First-principles data

Q: What does DFT-PBEsol give for a substitutional Co impurity at the Pd site (next to 4 Cr and 8 Pd) in CrPd6Ga (space group P4/mmm) (1/24 substitution)?
A: The substitution energy is 0.69 eV.

Q: What does HSE12 give for a slab model of the (110) surface of InMnI3 (ca. 8 Å thick, in the ordered crystal's own setting, outermost I sites occupied by Cl)?
A: The net magnetic moment is 1.00 μB per atom.

Q: What does DFT-HSE06 give for a substitutional Rb impurity at the Sr site in SrCu2O3 (space group Cmmm) (1/6 substitution)?
A: The density of states within about 0.4 eV of the Fermi level is 0.206 states/eV per atom.

Q: What does DFT-r2SCAN give for La2Co (space group R-3m)?
A: The density of states within about 0.4 eV of the Fermi level is 0.877 states/eV per atom.

Task: estimate the DFT-r2SCAN result for a neutral interstitial Cu atom in CrAlF6 (space group R-3) (periodic cell with 32 atoms).
Answer: net spin moment of the cell 13 μB and largest spin moment on one atom 2.785 μB

Task: estimate the DFT-PBEsol result for the (10-10) surface of K2AgVCl6 (space group P-3m1) (11.9 Å film).
Answer: density of states within about 0.2 eV of the Fermi level 0.739 states/eV per atom, spin polarisation near the Fermi level 100 % and largest spin moment on one atom 1.794 μB

Q: What does DFT-r2SCAN give for P substituting for S (next to 2 Cd and 2 Hg) in Cd2HgZnS4 (space group P-4m2) (1 in 16) (remark: doubtful)?
A: The net spin moment of the cell is 0.334 μB and the largest spin moment on one atom is 0.075 μB.

Q: What does DFT-HSE06 give for an ultrathin sheet of HfSnSSe3?
A: The calculated widest gap near the Fermi level is 1.380 eV and the calculated gap between filled and empty levels is 1.380 eV.

Task: estimate the DFT-r2SCAN result for NaCrSe2 (space group R3m).
Answer: net magnetic moment 0.75 μB per atom
Measurements on NaCrSe2 (R-3m) find a saturation moment per atom of 0.75 μB (single crystal, in a saturating field, 2 K, SQUID magnetometry).

Task: estimate the DFT-PBEsol result for a substitutional Mn impurity at the Zn site in chalcopyrite zinc silicon arsenide (1/10 substitution).
Answer: net spin moment of the cell 5 μB and largest spin moment on one atom 3.954 μB

Task: estimate the DFT-HSE06 result for ordered Hf0.5Zr0.25Ti0.25N(11-20) surface (space group R-3m) (film thickness 7.9 Å).
Answer: calculated band gap 0.00 eV

Q: What does DFT-HSE06 give for YRuO4 (space group P21/c) (remark: doubtful: it includes the strain energy of another functional's geometry)?
A: The formation energy is -1.96 eV per atom.

Q: What does PET-OMAD-S (machine-learned potential) give for Ir5Pt(110) surface (space group P4/mmm) (film thickness 7.7 Å)?
A: The surface energy is 2.92 J/m².

Task: estimate the revTPSS result for a neutral Pt vacancy in Zr2PtGe2 (space group P4/mbm) (periodic cell with 30 atoms) (remark: doubtful: the average over energy may be far from the value at the Fermi level itself, and can even change the other way).
Answer: density of states within about 0.4 eV of the Fermi level 0.524 states/eV per atom

Q: What does DFT-r2SCAN give for Ca2Pd2In3(110) surface (space group C2/m) (film thickness 8.0 Å)?
A: The mean distance to the nearest neighbour is 2.758 Å, the distance between the film's outermost nuclei is 6.627 Å and the shortest distance between two atoms is 2.632 Å.

Q: What does DFT-PBEsol give for W substituting for Si in MgCu2SiSe4 (space group Pmn21) (1 in 4)?
A: The calculated gap between filled and empty levels is 0.323 eV.

Q: What does DFT-HSE06 give for the (101) surface of Hf4FeSi (space group P4/mcc) (4.1 Å film)?
A: The work function is 3.74 eV.

Task: estimate the PET-OMat-S (machine-learned potential) result for ordered Sr3In0.5Al0.5 (space group I4/mmm).
Answer: shear modulus (Hill average) 8.67 GPa, Young's modulus (Hill average) 22.02 GPa, elastic constant C11 29.35 GPa, elastic constant C12 6.19 GPa, elastic constant C13 13.13 GPa and elastic constant C33 19.92 GPa

Task: estimate the r2SCAN+D3(BJ) result for a substitutional Sb impurity at the As site (site 1 of 2) in Ga3NPAs (space group Cm) (1/6 substitution).
Answer: substitution energy 1.16 eV

Q: What does rVV10 give for HgBi2(10-10) surface (space group P-3m1) (film thickness 11.7 Å)?
A: The calculated band gap is 0.00 eV.

Q: What does DFT-HSE06 give for La8GeSe7 (space group I4/mmm)?
A: The density of states within about 0.4 eV of the Fermi level is 0.430 states/eV per atom.

Task: estimate the MACE-MPA-0 (machine-learned potential) result for SrBiO3 (space group R-3).
Answer: shear modulus (Hill average) 39.31 GPa, Young's modulus (Hill average) 104.5 GPa, elastic constant C11 185.4 GPa, elastic constant C12 93.93 GPa, elastic constant C13 64.03 GPa and elastic constant C33 129.8 GPa

Task: estimate the MACE-MPA-0 (machine-learned potential) result for CoNi3Al3 (space group Imm2).
Answer: formation energy -0.38 eV per atom

Q: What does HISS+SOC give for MgPb4S2Se3(11-20) surface (space group R3m) (film thickness 4.2 Å) (remark: doubtful: the cells may differ in a second way, such as a distortion that only some of them made, so their differences needn't come from the stated change)?
A: The electron affinity is 3.27 eV.

Q: What does WC give for a substitutional Zn impurity at the Ga site (site 1 of 3) in Ca3Ga5 (space group P21/m) (1/20 substitution)?
A: The density of states within about 0.4 eV of the Fermi level is 0.335 states/eV per atom.

Q: What does DFT (LDA) give for CaNi2Cu4 (space group I4/mmm)?
A: The density of states within about 0.2 eV of the Fermi level is 0.556 states/eV per atom.

Task: estimate the vdW-DF3-opt1 result for a substitutional Re impurity at the Ta site in TaB2 (tantalum diboride) (space group P-3m1) (1/18 substitution).
Answer: substitution energy 2.75 eV

Task: estimate the DFT-r2SCAN result for a substitutional Si impurity at the As site in CaCu2As2 (space group P-3m1) (1/18 substitution).
Answer: lattice constant a 4.022 Å, lattice constant c 6.817 Å, mean distance from the doped site to its 4 nearest neighbours 2.331 Å and change in volume per atom -0.045 %

Q: What does DFT-PBEsol give for PdNi2Si4 (space group R-3m)?
A: The elastic constant C33 is 355.9 GPa, the elastic constant C44 is 77.23 GPa, the Poisson's ratio (Hill average) is 0.330, the longitudinal speed of sound in a polycrystal is 6.633 km/s, the transverse speed of sound in a polycrystal is 3.343 km/s and the elastic Debye temperature is 469.1 K.

Task: estimate the DFT-r2SCAN result for a substitutional Ta impurity at the Ge site in kesterite copper zinc germanium sulfide (1/4 substitution).
Answer: net spin moment of the cell 0.999 μB and largest spin moment on one atom 0.644 μB

Task: estimate the GW (G₀W₀@r2SCAN) result for YSc4Al3N8 (space group R3m).
Answer: calculated widest gap near the Fermi level 0.942 eV and calculated gap between filled and empty levels 0.942 eV

Task: estimate the DFT-r2SCAN result for NpPd2Si2(100) surface (space group I4/mmm) (film thickness 4.0 Å) (remark: not the ground state).
Answer: density of states within about 0.2 eV of the Fermi level 0.754 states/eV per atom, spin polarisation near the Fermi level 6.31 % and largest spin moment on one atom 3.979 μB